Calculated properties

When double perovskite Ba2MgO6W (ε_biax = -1.6% in the (001) plane) is calculated with PBEsol, the cell volume per atom is 12.9 Å³ per atom. Experiment gives unstrained Ba2MgO6W (Fm-3m) a volume of 13.32 Å³/atom (diffraction).

We ran PBEsol on trigonal ordered Mg0.25Cd0.25Zn0.5S (space group P3m1, #156) (ε_biax = -2% in the (0001) plane) and found that its cell volume per atom is 20.8 Å³ per atom.

When cubic F3In (space group Pm-3m, #221) is calculated with PET-MAD-S 1.6 (machine-learned potential), the cell volume per atom is 17.6 Å³ per atom. As measured, F3In (R-3c) has a volume of 15.19 Å³/atom (diffraction).

We ran PBEsol on orthorhombic LaNbO6Pb2 (space group Pmm2, #25) and found that its cell volume per atom is 17.2 Å³ per atom.

When rhombohedral AgO3Ta (space group R-3c, #167) is calculated with PET-MAD-S 1.6 (machine-learned potential), the cell volume per atom is 12.0 Å³ per atom. In experiments on AgO3Ta (R3c), the volume is 12.10 Å³/atom (diffraction).

We ran GFN1-xTB (tight binding) on monoclinic AlGa2P3 (space group Cm, #8) and found that its cell volume per atom is 22.1 Å³ per atom.

When trigonal ordered AlP0.5As0.5 (space group P3m1, #156) is calculated with revPBE+D3(BJ), the cell volume per atom is 21.0 Å³ per atom.

We ran PET-OMat-S (machine-learned potential) on trigonal Cd2Se2SnTe (space group P3m1, #156) (at a pressure of 3 GPa) and found that its cell volume per atom is 25.3 Å³ per atom.

When orthorhombic ordered Sn0.5Ge0.5 (space group Imm2, #44) (+2.4% strain applied along the [010] axis) is calculated with r2SCAN, the cell volume per atom is 29.2 Å³ per atom.

When Li8SnO6 (space group P63cm) is calculated with rigid-ion Morse (force field), the cell volume per atom is 10.1 Å³ per atom. When Li8SnO6 (R-3) is measured, the volume is 8.77 Å³/atom (diffraction).

When triclinic O14P4SrV2 (space group P-1, #2) is calculated with PET-OMat-S+D3(BJ) (machine-learned potential), the cell volume per atom is 12.5 Å³ per atom.

When SnHfO3 (space group Pm-3m) (at 6 GPa) is calculated with PBE, the cell volume per atom is 13.9 Å³ per atom.

When tetragonal Co2Ir2Ru (space group I4/mmm, #139) is calculated with PBE, the cell volume per atom is 13.0 Å³ per atom.

We ran PBEsol on Zn3SSeTe (space group P3m1) and found that its cell volume per atom is 23.1 Å³ per atom.

When rhombohedral K4NiPt (space group R-3m, #166) (-1% strain applied along the [1-100] axis) is calculated with PET-OMat-S (machine-learned potential), the cell volume per atom is 38.3 Å³ per atom.

When monoclinic ordered WGe0.5Si1.5 (space group Pm, #6) (-3% strain applied along the [001] axis) is calculated with r2SCAN, the cell volume per atom is 13.5 Å³ per atom.